In experiments on unstrained Se (P3221), the volume is 27.10 Å³/atom (diffraction). At the DFT (LDA) level, trigonal Se (P3_221) (-1.2% biaxial strain in the (0001) plane) shows an atomic volume of 22.4 Å3/atom.

At the DFT-PBE level, Al3AsSb2 (P-4m2) (+2.25% uniaxial strain along [001]) shows an atomic volume of 28.1 Å3/atom.

According to MACE-MPA-0 (machine-learned potential), Al2YLuO6 (P4/mmm) has an atomic volume of 10.0 Å3/atom.

At the rev-vdW-DF2 level, W2SeTe3 (P3m1) shows an atomic volume of 24.2 Å3/atom.

At the MACE-MPA-0 (machine-learned potential) level, Bi2Pd3Se2 (C2/m) (+3% biaxial strain in the (010) plane) shows an atomic volume of 23.3 Å3/atom.

According to WC, ZnAgCa (C2/m) (-0.75% biaxial strain in the (001) plane) has an atomic volume of 21.0 Å3/atom.

According to vdW-DF-C09, KLaTi2O6 (Amm2) (-1% biaxial strain in the (001) plane) has an atomic volume of 11.7 Å3/atom.

At the PBE+U level, SrEr2NiO5 (P4/mbm) shows an atomic volume of 13.0 Å3/atom.

At the SevenNet-l3i5 (machine-learned potential) level, BaCd2S3 (Cmmm) shows an atomic volume of 28.9 Å3/atom.

At the PET-OMat-S (machine-learned potential) level, Pb6S5Se (C2/m) (+3% biaxial strain in the (100) plane) shows an atomic volume of 28.6 Å3/atom.

In experiments on unstrained HgS (F-43m), the volume is 25.05 Å³/atom (diffraction). At the PBEsol+D3(BJ) level, HgS (P6_3mc) (+2.25% biaxial strain in the (0001) plane) shows an atomic volume of 25.3 Å3/atom.

According to DFT-PBE, LaAsAl2O6 (R32) has an atomic volume of 10.7 Å3/atom.